Calculated properties

AlSiS [R-3m, rhombohedral], P = 2 GPa by PBE0 -> theoretical smallest direct gap 3.061 eV
Ge3TiO8 [Pmmm, orthorhombic] by HSE06 -> theoretical smallest direct gap 3.062 eV
tetragonal CaWO4, P = 12 GPa by r2SCANh -> theoretical smallest direct gap 5.357 eV
NaAlSe2 [C2/c], +1.6% biaxial strain in the (001) plane, other dimensions held by PBEsol -> theoretical smallest direct gap 2.439 eV
AlPS4 [I-4] by RS-DDH -> theoretical smallest direct gap 4.081 eV
MgGeN2 [I-42d, tetragonal], ε_biax = -2.4% in the (110) plane by PBEsol -> theoretical smallest direct gap 2.727 eV [measured: MgGeN2 (Pna21): band gap = 4.28 eV (film, optical transmittance)]
Cs2KRbAu2P2 [Pm, monoclinic] by HISS+SOC -> theoretical smallest direct gap 1.487 eV
Cd3Hg2S4Te [Imm2], +3% biaxial strain in the (100) plane, other dimensions held by HISS+SOC -> theoretical smallest direct gap 0.703 eV, energy relative to the unstrained cell 19.02 meV/atom, mean in-plane stress, positive in tension 3.567 GPa
Cd3ZnS3Te [P3m1, trigonal], ε_biax = +1.5% in the (0001) plane by r2SCAN+D4 -> theoretical smallest direct gap 0.281 eV
Zn3STe2 [Imm2, orthorhombic] by evGW0@r2SCAN -> theoretical smallest direct gap 2.441 eV
zinc-blende ZnO, +1.2% axial strain in the [001] direction by QSGW -> theoretical smallest direct gap 3.821 eV [measured: unstrained ZnO (zinc blende, F-43m): band gap = 3.27 eV]
Ga2NP [Pmc21, orthorhombic] by M06-HF -> theoretical smallest direct gap 6.332 eV
triclinic Mg2V2O7, -0.8% axial strain in the [100] direction by HISS -> theoretical smallest direct gap 5.056 eV
MgCN2 [R-3m], -1% uniaxial strain along [0001] by DD-r2SCANH -> theoretical smallest direct gap 7.186 eV
ZrPtS2Se2 [C2/m, monoclinic] by HISS+SOC -> theoretical smallest direct gap 1.480 eV
Hf3PtSe8 [P-3m1, trigonal] by BEEF-vdW -> theoretical smallest direct gap 1.267 eV
NaZnAs [P-6m2] by PBEsol+D3(BJ) (remark: doubtful: the gap is so narrow that the bands may be crossed or inverted) -> theoretical smallest direct gap 0.498 eV
Li3AsSe3S [Cm, monoclinic], in the Li3SbSe3S lattice by RS-DDH -> theoretical smallest direct gap 2.986 eV
Hf3N4 [C2/m, monoclinic] by GLLB-SC -> theoretical smallest direct gap 2.308 eV [measured: Hf3N4 (cubic Th3P4 type, I-43d): band gap = 1.8 eV (nearly direct; spectroscopy combined with theory, soft X-ray spectroscopy)]
Li4OCl2 [I4/mmm, tetragonal] by r2SCAN+D3(BJ)-ATM -> theoretical smallest direct gap 6.378 eV
zinc-blende BAs, sheared by +1.8% between the [110] and [001] axes by WC -> theoretical smallest direct gap 3.028 eV [measured: unstrained BAs (zinc blende, F-43m): smallest direct gap = 4.12 eV (300 K, spectroscopic ellipsometry)]
GeF2 [P212121] by HISS -> theoretical smallest direct gap 6.185 eV
CsLuSe2 [P63/mmc], on the lattice of CsLuS2 by B3PW91 -> theoretical smallest direct gap 3.728 eV
AcKSe2 [R-3m] by PBE0-1/3 -> theoretical smallest direct gap 4.877 eV
ZnHfN2 [I-42d, tetragonal], ε_biax = +0.8% in the (001) plane by mTASK -> theoretical smallest direct gap 3.960 eV
LiZn2GaSe4 [I-42m] by DD-PBE0 -> theoretical smallest direct gap 2.674 eV
ScWN3 [Ama2], on the lattice of YWN3 by GW (G0W0@HSE06) -> theoretical smallest direct gap 2.216 eV
GaAl2BAs4 [Amm2, orthorhombic] by HSE06 -> theoretical smallest direct gap 1.112 eV
Pb5SSe2Te2 [R-3m, rhombohedral] by HSE06 -> theoretical smallest direct gap 0.869 eV
AlPGeS [P3m1, trigonal], in the AlPSiS lattice by PBEsol -> theoretical smallest direct gap 1.955 eV
Sn2ZrSe6 [R-3, rhombohedral], ε_biax = -1.2% in the (0001) plane by LDA (VWN) (remark: doubtful: the gap is so narrow that the bands may be crossed or inverted) -> theoretical smallest direct gap 0.402 eV
ScAlN2 [P3m1] by GLLB-SC -> theoretical smallest direct gap 5.765 eV